According to HSE12, ZrCu2Sb [P63/mmc] has a V/N of 17.1 Å^3/atom.
According to r²SCAN, TiNb5NiPt [Pmm2] has a V/N of 16.6 Å^3/atom.
At the HSE06+D3(BJ) level, CH6F6N3As [R-3m] (at 3 GPa) (remark: without LO-TO splitting) shows a highest optical phonon frequency at Γ of 3750 cm⁻¹.
At the GGA-PBEsol level, Sn4GeTe5 [I4] shows a ΔHf of -0.24 eV/atom.
At the SevenNet-0 (machine-learned potential) level, MgTaPd6 [P4/mmm] shows a lowest q = 0 optical phonon frequency ν_opt (minus sign if imaginary) of 69.44 cm⁻¹.
In experiments on Ag (Fm-3m) at ambient pressure, the volume is 16.87 Å³/atom (diffraction). At the SCC-DFTB (tight binding) level, bcc elemental silver (pressurized to 10 GPa) shows a V/N of 17.8 Å^3/atom.
At the r²SCAN level, Ag2HfS2Se [C2/m] (+2% strain applied along the [010] axis) (remark: doubtful) shows an electron effective mass of 0.53 m_0.
According to TM, MgZrTe2 [P63/mmc] (at 2 GPa) (remark: doubtful: the gap is so narrow that the bands may be inverted) has a harmonic average of the effective mass of holes over crystal directions of 0.623 m_0.